{"compound": "NbMoAs₂", "space_group": "#7", "system": "SL with (m, n) = (2, 2)", "method": "HSE12", "calculated Eg [eV]": 0.00}
{"compound": "tantalum(IV) selenide", "system": "isolated sheet, 180°-twisted bilayer, Se-on-Se stacking", "method": "r2SCAN+D3(BJ)", "calculated Eg [eV]": 0.00}
{"compound": "Cs2PtH2", "space_group": "I4/mmm", "method": "DD-r2SCANH", "calculated Eg [eV]": 2.94}
{"compound": "Ti₄ZnGaN₂", "space_group": "#164", "system": "SL with (m, n) = (2, 2)", "method": "SOGGA", "calculated Eg [eV]": 0.00}
{"compound": "rock-salt gallium monotelluride", "space_group": "#225", "method": "hybrid DFT (HSE06)", "calculated Eg [eV]": 0.00, "experiment": "GaTe (C2/m): band gap 1.79 eV (roughly, extrapolated from 10 K, by photoreflectance, on a single crystal)"}
{"compound": "Nb₂S₃", "space_group": "#11", "method": "HSEsol+SOC", "calculated Eg [eV]": 0.00}
{"compound": "ZrTaC2", "space_group": "P-3m1", "system": "3 + 3 superlattice", "method": "DFT (r2SCAN)", "calculated Eg [eV]": 0.00}
{"compound": "VIr₂Si₃", "space_group": "#160", "method": "vdW-DF-cx", "calculated Eg [eV]": 0.00}
{"compound": "Zr₄CuP", "space_group": "#124", "method": "DFT-LDA", "calculated Eg [eV]": 0.00}
{"compound": "phosphorus nitride dichloride", "space_group": "#36", "method": "DD-r2SCANH", "calculated Eg [eV]": 8.09}
{"compound": "ferroelectric lithium metatantalate", "method": "QSGW", "calculated Eg [eV]": 6.69, "experiment": "band gap 4.7 eV"}
{"compound": "Mo3WTe4Se4", "space_group": "Pm", "method": "HSE06+D3", "calculated Eg [eV]": 1.29}
{"compound": "strontium trisulfide", "space_group": "#41", "method": "hybrid DFT (HSE06)", "calculated Eg [eV]": 2.20}
{"compound": "TiSnS₄", "space_group": "#82", "system": "SL with (m, n) = (1, 1)", "method": "hybrid DFT (HSE06)", "calculated Eg [eV]": 1.91}
{"compound": "Ni4AlGaSi2Ge4", "space_group": "P1", "system": "1 + 1 superlattice", "method": "DFT-LDA", "calculated Eg [eV]": 0.00}
{"compound": "GeGaBiSe", "space_group": "#156", "method": "DFT-LDA", "remark": "doubtful: the result may owe much to the strain of another method's geometry", "calculated Eg [eV]": 0.30}